First-principles data

With PBEsol, we obtain for orthorhombic ZnSnN2 [Pna21] a ρ of 6.566 g/cc, an average distance from each atom to its closest neighbor of 2.044 angstrom, a cell parameter a of 5.837 angstrom, a lattice constant b of 6.719 angstrom, a c-axis lattice parameter of 5.471 angstrom and a mean bond length between the Sn site and its 4 nearest neighbours of 2.071 angstrom. Experimentally, ZnSnN2 (Pna21) has a = 5.954 Å (film, synchrotron XRD, on the paper's own axes).

With LDA, we obtain for Li2NbO6Sb [R3, no. 146] (R3 ordering, 54% unlike pairs) a relative energy vs. the R3 ordering with 46% heteroatomic pairs of 11.37 meV/atom.

Calculations on Li4O8SeTe [Amm2, no. 38] (ε_biax = +1.5% in the (001) plane) with PBEsol (remark: doubtful) yield a m_h* (harmonic average over directions) of 2.711 m_0.

Calculations on a 2D form of ordered W0.5Mo0.5Se2 (both in-plane lattice constants changed by +2%) with PBEsol (remark: without LO-TO splitting) yield a highest Γ-point phonon frequency of 337 cm⁻¹.

With PBE, we obtain for Ti2V2Si3Ni [Pm] a formation energy of -0.52 eV per atom.

Calculations on Ca2Pb [Fm-3m] with r2SCAN yield a temperature of fusion (T_fus) of 1320 K. In experiments on Ca2Pb (Pnma), the melting point is 1476 K.

Calculations on Al2Cu9Ru [P-3m1, no. 164] with WC yield a calculated energy band gap of 0.00 eV.

With PET-OMat-S (machine-learned potential), we obtain for TaW3 [Ama2, no. 40] (+2.25% [001] uniaxial strain) a strain-induced change in total energy of 6.265 meV/atom and a uniaxial normal stress (compression negative) of 5.278 GPa.

With PBE+U, we obtain for BaO3RbV [Cmce, no. 64] a formation energy of -2.46 eV per atom.

Calculations on H2Mg2O5Si [Imm2, no. 44] (ε_biax = +2% in the (001) plane) with SCAN yield a calculated minimum vertical band gap of 5.202 eV.

With TPSS, we obtain for B4CrMo [P-6m2, no. 187] (lattice fixed to that of WMoB4) a near-Fermi-level density of states (DOS, window half-width ≈ 0.4 eV) of 0.400 states/eV per atom.

With r2SCAN, we obtain for CuIn2 [P-3m1, no. 164] (pressure: 4 GPa) a lowest zone-center optical phonon frequency (negative if imaginary) of 63.38 cm⁻¹.